DFT results

According to PET-OMAD-S (machine-learned potential), PtSbSe in P213 has a Voigt–Reuss–Hill shear modulus of 33.96 GPa, a Young's modulus E in the Hill approximation of 91.74 GPa, a stiffness matrix element C11 of 154.3 GPa, a stiffness matrix element C12 of 76.30 GPa, a stiffness matrix element C44 of 30.96 GPa and a Poisson's ratio (Hill) of 0.350. At the HSE06 level, LaSeH in P-6m2 shows a theoretical density of 6.153 g cm⁻³, a mean nearest-neighbour distance of 2.610 Å, a lattice constant a of 4.077 Å, a cell length c of 4.103 Å and a mean distance d_avg of the 3 nearest atoms from the La site of 2.354 Å. At the rev-vdW-DF2 level, chlorine (Cl) in Fmmm shows a calculated band gap of 1.01 eV. At the MS1 level, SnPt2Zr in P42/mmc (remark: doubtful: it includes the strain energy of another functional's geometry) shows a heat of formation of -0.72 eV/atom. At the r2SCAN level, V10SrO15 in Cmce (+1% strain applied along the [010] axis) (remark: doubtful; without LO-TO splitting) shows a highest phonon wavenumber at q = 0 (without LO–TO splitting) of 617 1/cm. At the MACE-MPA-0 (machine-learned potential) level, ZrSi2 in Cmcm (+1.5% uniaxial strain along [100]) shows a V/N of 16.8 Å3/atom. When unstrained ZrSi2 (Cmcm) is measured, the volume is 16.71 Å³/atom (diffraction). According to HSE06, thallium antimony telluride (TlSbTe2) in R-3m has a calculated band gap of 0.42 eV. At the rev-vdW-DF2 level, selenium trioxide (SeO3) in Cmcm (under 4 GPa pressure) shows an electron effective mass m* of 0.50 m0. According to B1WC, Ga4TeSe3 in Pm has a calculated band gap of 1.61 eV. According to r2SCAN, SnIn4Se8 in R3m (+3% strain applied along the [1-100] axis) has a lattice constant a of 8.113 Å, a cell length c of 19.41 Å, a theoretical density of 5.582 g cm⁻³, a mean nearest-neighbour distance of 2.652 Å, a distance from tin to the closest atom in its first coordination shell of 2.647 Å and a distance from tin to the furthest atom in its first coordination sphere of 2.934 Å. According to vdW-DF-cx, A15 PtV3 in Pm-3n has a density of states within about 0.2 eV of the Fermi energy of 1.462 states/eV per atom. According to SevenNet-0 (machine-learned potential), AgNi2Fe in P4/mmm (remark: doubtful: it relaxed to a cell whose proportions differ from the given one's by over 8%; without LO-TO splitting) has a highest phonon wavenumber at q = 0 (without LO–TO splitting) of 239 1/cm. According to MACE-MPA-0 (machine-learned potential), Cu7Ag in Fm-3m has a longitudinal sound velocity vl (polycrystalline) of 4.548 km/s, a polycrystalline transverse sound velocity of 2.246 km/s and a Debye temperature (elastic) of 320.4 K. At the LDA level, Li8Pb in I4/mmm shows a heat of formation of -0.16 eV/atom. According to PET-OMAD-S (machine-learned potential), CdPd5Sb in P4/mmm has a Voigt–Reuss–Hill shear modulus of 46.96 GPa, a Young's modulus E in the Hill approximation of 127.4 GPa, a stiffness matrix element C11 of 184.7 GPa, a stiffness matrix element C12 of 118.6 GPa, a stiffness matrix element C13 of 133.7 GPa and a stiffness matrix element C33 of 190.6 GPa. At the vdW-DF-cx level, VPtS2Te2 in P2/m shows a density of states within about 0.2 eV of the Fermi energy of 0.476 states/eV per atom, a spin polarisation near the Fermi level of 41.86 % and a maximum spin magnetic moment on a single atom of 1.433 μ_B. According to HSE12, PtP in R-3m has a density of states within about 0.2 eV of the Fermi energy of 0.381 states/eV per atom and a mean Fermi velocity ⟨vF⟩ of 8.271 10⁵ m/s. According to r2SCAN, NaKPH in P3m1 (uniaxial ε_[11-20] = +3%, ε⊥ = 0) has a directional harmonic mean hole mass ⟨1/mh*⟩⁻¹ of 1.167 m0, a strain-induced change in total energy of 2.832 meV per atom and a uniaxial stress (tension positive) of 1.302 GPa. At the HSE06 level, aluminium selenide (Al2Se3) in I41md shows a lattice constant a of 7.087 Å, a cell length c of 11.10 Å, a theoretical density of 3.465 g cm⁻³ and a mean nearest-neighbour distance of 2.368 Å. When Al2Se3 (α) is measured, the density is 3.91 g/cm³. According to HSE06+D3, phosphoric acid (H3PO4) in Cm has a lattice constant a of 6.117 Å, a b-axis lattice constant of 6.255 Å, a cell length c of 4.494 Å, a theoretical density of 2.130 g cm⁻³, a mean nearest-neighbour distance of 1.104 Å and a cell angle beta (conventional cell) of 117.3 degrees. In the lab, H3PO4 (monoclinic, P21/c) shows a density of 2 g/cm³ (single crystal, 298 K, X-ray lattice constants). According to HSE06, Rb2GeBr2I2 in I4/mmm (+2% biaxial (001) strain at constant perpendicular cell length) has a calculated band gap of 1.91 eV. At the PBEsol level, InTlLaAsSe4 in P2/m shows a V/N of 27.6 Å3/atom. According to r2SCAN, AlIn5P2As4 in P4mm has a theoretical density of 6.169 g cm⁻³, a mean nearest-neighbour distance of 2.698 Å, a lattice constant a of 3.930 Å, a cell length c of 16.77 Å and a mean distance d_avg of the 6 nearest atoms from the Al site of 2.700 Å. At the HSE06+D3 level, germanium(IV) sulfide (GeS2) in P42/nmc (+2% strain applied along the [001] axis) shows a V/N of 23.5 Å3/atom. Experiment gives unstrained GeS2 (I-42d) a volume of 22.88 Å³/atom (diffraction).